First-principles data

Calculations on Sn2GeSi (R3m) with r²SCAN yield a density of states within about 0.4 eV of the Fermi level of 0.154 states/eV per atom. Calculations on N substituting for C (site 4 of 8) in Mo3Si5C8 (P3m1) (12.5% N) with BLYP yield a density of states within about 0.4 eV of the Fermi level of 0.425 states/eV per atom. Calculations on L12 FeNi3 with GGA-PBEsol yield a density of states within about 0.4 eV of the Fermi level of 0.868 states/eV per atom, a spin polarisation near the Fermi level of -57.78 % and a largest spin moment on one atom of 2.832 μB. In the lab, it shows an ordered moment of 2.97 μB (for Fe, neutron diffraction). With r2SCAN+D3(BJ), we obtain for Te substituting for Se (site 2 of 7) in TiPt3SSe7 (Pm) (1 in 14) a density of states within about 0.4 eV of the Fermi level of 0.148 states/eV per atom.